First-principles data

Experimentally, GeO2 (P42/mnm) has a volume of 9.20 Å³/atom (diffraction). GGA-PBEsol gives cristobalite-type germanium(IV) oxide in P4₁2₁2 an average volume per atom of 15 Å³/atom.

Measurements on Co (Fm-3m) find a volume of 11.13 Å³/atom (291 K, diffraction). MACE-MPA-0 (machine-learned potential) gives dhcp cobalt metal in P6₃/mmc an average volume per atom of 11 Å³/atom.